compound; space group; case; theory; remark; cell volume per atom [Å^3/atom]; observed
Br2 Cl1 H1 Tl4; P2/m, monoclinic; -; DFT (LDA); -; 28; -
Ir1 Pd2; I4/mmm, tetragonal; -; PET-MAD-S 1.6 (machine-learned potential); -; 15; -
Hg5 S1 Se1 Te3; R3m, rhombohedral; (0001) biaxial strain, ε = +1.6%; DFT (PBEsol); -; 32; -
Ag1 C1 N1 O1; P2₁/m, monoclinic; 3 GPa; rev-vdW-DF2; -; 13; Ag1 C1 N1 O1 (P21/m) at ambient pressure: volume = 14.89 Å³/atom (diffraction)
CaBi2SnO6; P-6m2; -; hybrid DFT (HSE06); -; 16; -
nickeline (NiAs); -; -; PET-OMat-S (machine-learned potential); -; 14; volume = 14.07 Å³/atom (diffraction)
Cu3 Ni5; Cmmm, orthorhombic; -; DFT (r2SCAN); -; 11; -
Co2 Fe1 Rh1; C2/m, monoclinic; -; DFT (PBEsol); -; 12; -
Al3 As3 Bi1 In1; Amm2, orthorhombic; -; SevenNet-l3i5 (machine-learned potential); -; 28; -
body-centered cubic Sr; -; (111) biaxial strain, ε = +1.5%; PET-OMAD-S (machine-learned potential); -; 53; unstrained Sr (Fm-3m): volume = 56.32 Å³/atom (diffraction)
Ca2 Mg1 Ru2; Immm, orthorhombic; -; DFT (r2SCAN); -; 22; -
CaIn2CdCl6; R3; -; DFT (PBEsol); -; 28; -
Se7 Ta2 Te1 Ti2; Pm, monoclinic; -; rev-vdW-DF2; -; 22; -
Ag1 Au4 Hf1; C2/m, monoclinic; -; hybrid DFT (HSE06); -; 18; -
Nb1 Ni3; P6₃/mmc, hexagonal; -; DFT (r2SCAN); -; 12; Nb1 Ni3 (Pmmn): volume = 12.32 Å³/atom (diffraction)
MnZn; P4/mmm; spins parallel; mBEEF; doubtful; 14; MnZn (Pm-3m): volume = 14.47 Å³/atom (diffraction)